Formula & Symmetry & Method & Average volume per atom [Å³/atom] & observed \\
\hline
BiMg$_{2}$GaTe$_{2}$ & P6$_{3}$/mmc, no. 194 & rev-vdW-DF2 & 34.7 & - \\
S$_{2}$I$_{2}$ & C2, no. 5 & r2SCAN & 41.8 & - \\
Cu2Sb & P4/nmm & PBEsol & 15.8 & volume 16.28 Å³/atom (diffraction) \\
potassium borohydride & P$\bar{4}$m2, no. 115 & r2SCAN & 11.9 & KBH4 (P42/nmc): volume 12.01 Å³/atom (diffraction) \\
W$_{2}$O$_{5}$Cl$_{2}$ & C2/m, no. 12 & r²SCAN+D4 & 17.8 & - \\
NaSrSb & P4/nmm, no. 129 & r²SCAN+rVV10 & 31.8 & - \\
potassium tribromide & Pnma, no. 62 & r²SCAN+rVV10 & 31.5 & - \\
Ca2AlGe2 & P4/mbm & r2SCAN & 22.3 & - \\
MgAl$_{2}$Ge$_{3}$ & P2/m, no. 10 & r2SCAN & 17.8 & - \\
PtSiSb & P2$_{1}$3, no. 198 & r2SCAN & 19.7 & PtSiSb (Pbca): volume 18.99 Å³/atom (diffraction) \\
Hf$_{3}$ON$_{2}$ & R$\bar{3}$m, no. 166 & r2SCAN & 11.7 & - \\
BaSnF6 & R-3 & r²SCAN+rVV10 & 14.2 & - \\
cadmium oxide & Fm$\bar{3}$m, no. 225 & r2SCAN & 13.0 & volume 12.95 Å³/atom (diffraction) \\
LiAlSn$_{2}$As$_{4}$ & I$\bar{4}$, no. 82 & r²SCAN+rVV10 & 25.2 & - \\
Cs$_{3}$Mg$_{2}$F$_{7}$ & I4/mmm, no. 139 & r2SCAN & 16.8 & - \\
LiW$_{2}$N$_{4}$H$_{3}$ & R3m, no. 160 & vdW-DF3-opt2 & 8.3 & - \\
B2 ScAg & Pm-3m & r²SCAN+rVV10 & 19.7 & volume 19.86 Å³/atom (diffraction) \\
ThAuBi & P$\bar{6}$m2, no. 187 & r²SCAN+rVV10 & 26.4 & - \\
BAsS4 & I-4 & PBEsol & 20.0 & - \\
MoGeSi & P4/nmm, no. 129 & r2SCAN & 15.0 & - \\
HfSb & P6$_{3}$/mmc, no. 194 & r²SCAN+rVV10 & 24.0 & - \\
Pb$_{2}$AuI$_{7}$ & P$\bar{1}$, no. 2 & r²SCAN+rVV10 & 38.4 & - \\
Li$_{2}$H & P$\bar{3}$m1, no. 164 & rev-vdW-DF2 & 11.6 & - \\
CuScTeSe & P2$_{1}$/m, no. 11 & HSE06 & 24.8 & - \\